{"compound": "β-cuprous aluminate", "method": "r2SCAN meta-GGA", "electronic dielectric permittivity ε_el (r2SCAN meta-GGA)": 4.20, "expt.": "CuAlO2 (R-3m): electronic permittivity 3.6 (single crystal, along c, refractive index from interference fringes)"}